First-principles data

Within AM05, tetragonal calcium tungstate (remark: without LO-TO splitting) is found to have a top zone-centre optical mode of 911 cm-1. In experiments on it, the highest zone-centre phonon is 912 cm⁻¹ (scheelite, quoted from earlier observation).

monoclinic H3PO4 (phosphoric acid) [P21/c] was studied in PBE+D3, where its lattice parameter a equals 5.826 angstrom, its unit cell dimension b equals 4.780 angstrom, its lattice parameter c equals 11.673 angstrom and its β equals 95.85 °.

orthorhombic YbCl2 (ytterbium(II) chloride) [Pbca] was studied in r²SCAN, where its volume per atom equals 24.6 Å3/atom. Measurements on it find a volume of 25.61 Å³/atom (diffraction).

Within HSE06, corrected for spin-orbit coupling, Aurivillius-phase strontium bismuth niobate [Cmc21] is found to have a computed direct gap E_g^dir of 3.80 eV. In experiments on it, the band gap is 3.43 eV (orthorhombic).

tetragonal K2Ce(PO4)2 [I41/amd] was studied in GGA-PBEsol, where its computed direct gap E_g^dir equals 1.59 eV. Measurements on K2Ce(PO4)2 (P21/c) find a band gap of 2.46 eV (optical absorption).

tetragonal LiOH (lithium hydroxide) [P4/nmm] was studied in optB86b-vdW, where its formation enthalpy equals -1.62 eV per atom. As measured, it has a formation enthalpy of -487.23 kJ/mol (298 K).

CuAl2-type Zr2Ni was studied in HSE, where its lattice parameter a equals 6.413 angstrom and its lattice parameter c equals 5.353 angstrom. Experiment gives Zr2Ni (I4/mcm) a = 6.483, c = 5.267 Å (CuAl2 (C16) type, 298 K).

NdB6 [Pm-3m] was studied in r2SCAN+rVV10, where its formation enthalpy equals -0.55 eV per atom. As measured, NdB6 (Pm-3m) has a formation enthalpy of -327 kJ/mol (at 298 K).

cubic Ca3Fe2Si3O12 [Ia-3d] was studied in r2SCAN+D3, where its lattice parameter a equals 12.026 angstrom. Experiment gives Ca3Fe2Si3O12 (Ia-3d) a = 12.048 Å (andradite).

orthorhombic CsYZnSe3 [Cmcm] was studied in revPBE, where its computed VBM–CBM gap equals 2.22 eV. As measured, CsYZnSe3 (Cmcm) has a band gap of 2.41 eV ((010) face, optical).

tetragonal Zr2Ag [I4/mmm] was studied in r²SCAN, where its volume per atom equals 21.3 Å3/atom. Measurements on Zr2Ag (I4/mmm) find a volume of 21.08 Å³/atom (diffraction).

cubic FeCr2O4 (iron chromite) [Fd-3m] was studied in BEEF-vdW, where its formation enthalpy equals -1.77 eV per atom. As measured, it has a formation enthalpy of -1444.7 kJ/mol (chromite, 298 K).

Within r2SCAN+U+rVV10, orthorhombic Cs2CuCl4 (cesium tetrachlorocuprate) [Pnma] is found to have a volume per atom of 31.6 Å3/atom. In the lab, it shows a volume of 32.88 Å³/atom (diffraction).

Within HISS, ThOSe [P4/nmm] (on the r2SCAN structure) is found to have a computed VBM–CBM gap of 2.01 eV. Experimentally, ThOSe (P4/nmm) has a band gap of 1.65 eV (single crystal, single-crystal optical absorption).

Within BLYP, alpha-strontium phosphate [R-3m] is found to have a computed direct gap E_g^dir of 5.54 eV.

Within G₀W₀@HSE06, rock-salt strontium oxide (r²SCAN-relaxed geometry) is found to have a computed VBM–CBM gap of 6.07 eV. In experiments on it, the band gap is 5.7 eV.

Within BLYP, trigonal CaI2 (calcium iodide) [P-3m1] (remark: it relaxed far from the starting structure) is found to have a formation enthalpy of -1.75 eV per atom. As measured, it has a formation enthalpy of -533.5 kJ/mol (single crystal, 298 K).

Within LC-ωPBE, ZnCo2O4 [Fd-3m] (on the r2SCAN+U structure) is found to have a computed VBM–CBM gap of 9.22 eV. In experiments on ZnCo2O4 (Fd-3m), the band gap is 1.3 eV (film, x-ray photoemission and absorption with optical spectroscopy).

Within vdW-DF-cx, stannite-type copper cobalt tin sulfide is found to have a Co spin moment of 1.83 μB.

Within HSE, TiS3 [P21/m] is found to have a lattice parameter a of 5.004 angstrom, a unit cell dimension b of 3.397 angstrom, a lattice parameter c of 9.488 angstrom and a β of 96.64 °. When it is measured, a = 4.948, b = 3.379, c = 8.748 Å (single crystal, single-crystal X-ray diffraction, on the paper's own axes).

HoAu3 [Pmmn] was studied in GGA-PBEsol, where its lattice parameter a equals 4.953 angstrom, its unit cell dimension b equals 6.003 angstrom and its lattice parameter c equals 5.077 angstrom. Experiment gives HoAu3 (Pmmn) a = 4.966, b = 6.06, c = 5.086 Å (diffraction, on the paper's own axes).

Within revPBE, magnetite (Fe3O4) [Fd-3m] is found to have a bulk modulus B of 159 GPa. Experiment gives it a bulk modulus of 183 GPa (magnetite (spinel), 298 K, isothermal, K' fixed at 4.0, X-ray diffraction).

tetragonal CsAuBr3 perovskite [I4/mmm] was studied in revPBE+D3, where its volume per atom equals 34.7 Å3/atom.

Within r2SCANh, vacancy-ordered double perovskite Rb2SnBr6 [Fm-3m] (on the r2SCAN+rVV10 structure) is found to have a computed VBM–CBM gap of 2.21 eV.

Within r2SCAN+U+rVV10, 1T-iron(II) iodide is found to have a computed direct gap E_g^dir of 2.49 eV.

Within PBE+D3, full-Heusler Co2FeSi is found to have a Co spin moment of 1.34 μB and a Fe spin moment of 2.73 μB. When it is measured, the ordered moment is 1.2 μB (L2_1 full Heusler, for Co, 300 K, XMCD at L2) and the ordered moment is 2.6 μB (L2_1 full Heusler, for Fe, 300 K, XMCD at L2).

rhombohedral CsYTe3O8 [R-3] was studied in revPBE, where its formation enthalpy equals -1.54 eV per atom.

triclinic Ce6Si4S17 [P-1] was studied in GGA-PBE, where its Ce spin moment equals 1.01 μB.

tetragonal Rh2VSn [I4/mmm] was studied in HSE06+D3 (remark: in its own antiferromagnetic order), where its net magnetization equals 0.00 μB/atom.

B1 lithium hydride was studied in GGA-PBEsol, where its maximum Gamma-point phonon wavenumber with the LO-TO correction equals 1080 cm-1 and its LO(Γ) frequency equals 1080 cm-1. Experimentally, it has a zone-centre LO phonon of 140 meV.

perovskite barium zirconium sulfide [Pnma] was studied in r2SCAN+D3, where its formation enthalpy equals -2.17 eV per atom.

Within HSE06+D3, bcc potassium is found to have a T_D of 108 K. In experiments on it, the Debye temperature is 91 K (bcc).